[GGA-PBE] NbTi2N3 (010) surface in #71, 8.6-Å-thick slab: density of states within about 0.2 eV of the Fermi energy = 0.549 states/eV per atom
[SCAN] BiCoZr (110) surface in #216, 8.8-Å-thick slab (remark: doubtful: it includes the strain energy of another functional's geometry): surface energy σ = 1.67 J m⁻²
[r²SCAN] BiTaK2O6 in #225: volume per atom = 13.6 Å³/atom
[DFT-LDA] Zn3MgO4 in #156, neutral Mg vacancy, simulation box of 32 atoms (remark: doubtful: the moment doesn't fit the electron count, so bands are partly filled on this k-mesh): theoretical largest spacing between adjacent energy levels near the Fermi level = 1.354 eV, theoretical occupied-unoccupied gap = 0.000 eV [experiment: Mg0.25Zn0.75O (alloy, wurtzite, P63mc): band gap = 3.8 eV (film, 300 K, optical absorption)]
[GGA-PBEsol] Cr4S3Se3 in #146, neutral Cr vacancy (site 1 of 4), vs. pure elements, 30 atoms/cell (remark: doubtful): formation energy E_f = 2.39 eV
[GGA-PBE] WRuO4 in Cmmm (remark: without LO-TO splitting): highest phonon wavenumber at q = 0 (without LO–TO splitting) = 736 cm-1
[GGA-PBE] NaLiS2 in P3m1: volume per atom = 19.8 Å³/atom
[GGA-PBEsol] SnZnCdO4 in #74 (remark: doubtful: the gap is so narrow that the bands may be inverted): conduction-band effective mass = 0.16 m_e
[GGA-PBE] Al2Co (001) surface in #10, 6.3-Å-thick slab: surface energy σ = 1.64 J m⁻²
[HSE06@PBE] LiGaS2 in R3m, (11-20) surface, 5.4 Å film: electron affinity (EA) = 3.46 eV
[RPBE] rhombohedral antimony triselenide, neutral Sb-on-Se antisite defect (6-fold site), 35-atom cell, Sb-rich growth conditions (remark: doubtful: it includes the strain energy of another functional's geometry): formation energy E_f = 1.07 eV
[GGA-PBE] Ti2Hf2CN3 in #166, neutral C vacancy, simulation box of 32 atoms: mean radial displacement of the defect's first coordination shell (positive outward) = 0.046 Å, maximum atomic displacement in the host lattice = 0.048 Å
[DFT-LDA] Al2Ga2P3As (11-20) surface in #160, 3.9-Å-thick slab: electron affinity (EA) = 3.93 eV
[PBE+D3(BJ)] Ga3Te2S in #12: reciprocal of the direction-averaged inverse hole effective mass = 0.383 m_e
[GGA-PBEsol] Mg3Li in #225: density of states within about 0.4 eV of the Fermi energy = 0.328 states/eV per atom, Voigt–Reuss–Hill shear modulus = 18.35 GPa, Young's modulus E in the Hill approximation = 46.26 GPa, alloy formation energy referenced to the Im-3m phases of lithium and magnesium = -53.80 meV/atom, VRH Poisson's ratio = 0.261
[GGA-PBE] Al2NP (11-20) surface in #156, 5.2-Å-thick slab: electron affinity (EA) = 3.96 eV
[GGA-PBE] Ti4ZrSr5O15 in #166, neutral Ti vacancy (site 2 of 2), simulation box of 25 atoms: total spin magnetic moment of the cell = 4 Bohr magnetons, maximum site-projected spin moment = 0.475 Bohr magnetons
[GGA-PBEsol] In4CuAu (100) surface in #97, 10.2-Å-thick slab: average nearest-neighbour interatomic distance = 2.728 Å, film thickness (nucleus to nucleus) = 8.792 Å, minimum interatomic distance = 2.654 Å
[PBE+D3] GeSi8C3 in P3m1, neutral Si vacancy (site 6 of 8), 36-atom cell, from the pure elements (remark: doubtful: it includes the strain energy of another functional's geometry): formation energy E_f = -1.86 eV
[WC] w-BN in P63mc, (10-10) surface, 6.6 Å film: IP = 5.78 eV
[MACE-MPA-0+D3(BJ) (machine-learned potential)] nitratine (sodium nitrate) in #167: volume per atom = 12.6 Å³/atom [experiment: volume = 12.50 Å³/atom (diffraction)]
[PET-OMAD-S (machine-learned potential)] Au2SrAs2 in #129: volume per atom = 21.6 Å³/atom
[GGA-PBEsol] In4GaSb5 in R3m, neutral Ga interstitial, 30-atom cell, from the pure elements: formation energy E_f = 1.10 eV
[GGA-PBEsol] CuNiRu2 (11-20) surface in #166, 7.8-Å-thick slab: E_vac − EF = 4.61 eV
[MACE-MPA-0+D3(BJ) (machine-learned potential)] VReS3Te in #31, 2D form, 1-layer-thick film: cleavage energy Ecl = 0.59 J m⁻²
[GGA-PBEsol] SnGe in #51, neutral Ge vacancy, simulation box of 32 atoms: density of states within about 0.4 eV of the Fermi energy = 0.288 states/eV per atom
[GGA-PBEsol] InSbTe3, 2D form: cell parameter a = 4.249 Å, cell length b = 7.226 Å, separation of the outermost nuclei along the surface normal = 7.185 Å
[GGA-PBEsol] NiCoMn2P2 in #11: minimum interatomic distance = 2.140 Å
[rev-vdW-DF2] HfSTe in P3m1: density of states within about 0.2 eV of the Fermi energy = 0.133 states/eV per atom
[GGA-PBEsol] rhombohedral Ca3SiO5 in R3m, neutral O vacancy (site 5 of 9), 27-atom cell, from the pure elements: formation energy E_f = 5.76 eV
[PET-OMat-S (machine-learned potential)] HfZr2N3 in P-3m1, neutral N vacancy (next to 3 Hf and 3 Zr), 24-atom cell, from the pure elements: formation energy E_f = 3.46 eV
[GGA-PBE] GeZrO4 (100) surface in #65, 6.6-Å-thick slab: average nearest-neighbour interatomic distance = 1.902 Å, film thickness (nucleus to nucleus) = 6.301 Å, minimum interatomic distance = 1.786 Å